First-principles data

Formula, Space group, System, Theory, Remark, Result, measured
indium gallium arsenide (InGa₃As₄), Amm2, (001) in-plane biaxial strain of +4.5%, DFT-r2SCAN, -, "energy relative to the unstrained cell 29.51 meV/atom; mean in-plane stress, positive in tension 4.115 GPa", -
lithium sodium arsenide (Li₂NaAs), Fm3̄m, -, DFT-PBE, -, formation energy -0.6 eV per atom, -
thallium zinc zirconium sulfide (Tl₂ZnZrS₄), C2/m, -, DFT-PBE, -, shortest distance from Tl to its first shell of neighbours 3.008 Å; longest distance from Tl to its first shell of neighbours 3.726 Å, -
Na₃AsS₄, P4̄2₁c, (100) in-plane biaxial strain of +2.4%, DFT-PBE, -, computed smallest direct gap 1.537 eV, -
InGaO3, Cm, -, DFT-PBE, -, electron effective mass 0.18 electron masses, -
barium strontium titanium oxide (BaSrTi₂O₆), Pmm2, external pressure of 9 GPa, DFT-PBEsol, without LO-TO splitting, highest zone-center phonon 773 cm⁻¹, -
titanium molybdenum telluride (TiMoTe₄), Pmn2₁, -, PBE+D3(BJ), -, computed band gap 0.0 eV, -
La₂HfN₂S₂, P6̄m2, -, DFT-r2SCAN, -, density 6.435 g/cm³; mean distance to the nearest neighbour 2.489 Å; lattice constant a 3.688 Å; lattice constant c 12.02 Å; mean distance from the Hf site to its 3 nearest neighbours 2.129 Å, -
strontium scandium copper sulfide (SrScCuS₃), Cmcm, -, DFT-PBEsol, -, computed band gap 0.8 eV, "band gap 2.24 eV (powder, diffuse reflectance)"
delta-GaSe, -, under uniaxial strain of +1% in the [112̄0] direction, HSE06@PBE, -, computed band gap 1.6 eV, "GaSe (P63mc): band gap 2.3 eV (film, 3 layers, 77 K, scanning tunnelling spectroscopy)"
HfSiO₄, I4̄m2, -, HSE06@PBE, -, computed band gap 5.9 eV, HfSiO4 (amorphous): band gap 6.0 eV
GeSe, -, two-dimensional crystal, HSE06@PBE, -, electron affinity 3.1 eV, -
CdZnGa4O8, F-43m, -1.2% biaxial strain in the (110) plane, DFT-PBEsol, -, "energy relative to the unstrained cell 3.091 meV/atom; mean in-plane stress, positive in tension -3.548 GPa", -
rock-salt PbSe, Fm3̄m, (110) in-plane biaxial strain of +0.8%, DFT-PBEsol, -, "energy relative to the unstrained cell 0.953 meV/atom; mean in-plane stress, positive in tension 0.799 GPa", -
titanium tungsten carbide (TiWC), P3m1, -, PET-OMat-S (machine-learned potential), -, lowest optical phonon at the zone centre (negative if imaginary) 184.2 cm⁻¹, -
vanadium chromium aluminum oxide (VCr₂AlO₆), R3, "(0001) in-plane biaxial strain of +2%, no out-of-plane cell relaxation", r2SCAN+rVV10, not the ground state, largest spin moment on one atom 2.519 μB, -